Calculated properties

According to r2SCAN, Sr4GaP (space group Cmmm) has an average volume per atom of 42 Å^3/atom.

At the r2SCAN level, Sc4Pd2Ga5 (space group P2/m) shows an average volume per atom of 18 Å^3/atom.

At the r2SCAN level, Ta4CTe5 (space group C2/m) shows an average volume per atom of 23 Å^3/atom.

According to r²SCAN+rVV10, TlPbPuBr6 (space group P-31c) has an average volume per atom of 38 Å^3/atom.

According to r²SCAN+rVV10, Sr2InGaSe5 (space group Cmc21) has an average volume per atom of 26 Å^3/atom.

According to r2SCAN, V8Mo4Cr (space group C2/m) has an average volume per atom of 14 Å^3/atom.

At the r2SCAN level, CaSnO3 (space group Imma) shows an average volume per atom of 13 Å^3/atom. When CaSnO3 (Pm-3m) is measured, the volume is 10.97 Å³/atom (diffraction).

At the r2SCAN level, NbCoIrGa (space group I-4m2) shows an average volume per atom of 14 Å^3/atom.

According to r2SCAN, Ni8B2As (space group C2/m) has an average volume per atom of 10 Å^3/atom.

At the r2SCAN level, Hf6Al2N (space group Fm-3m) shows an average volume per atom of 19 Å^3/atom.

At the r2SCAN level, CsEuTe3O8 (space group P-1) shows an average volume per atom of 18 Å^3/atom.

At the r2SCAN level, YRhBN (space group P4/nmm) shows an average volume per atom of 13 Å^3/atom.